Ti3B4O in R-3m
functional: DFT (r2SCAN)
mean atomic volume: 8.8 Å^3/atom

orthorhombic FeNaS$_{2}$ in Pna2$_{1}$
functional: DFT (r2SCAN)
mean atomic volume: 23.0 Å^3/atom
experiment: FeNaS2 (I222): volume = 22.84 Å³/atom (diffraction)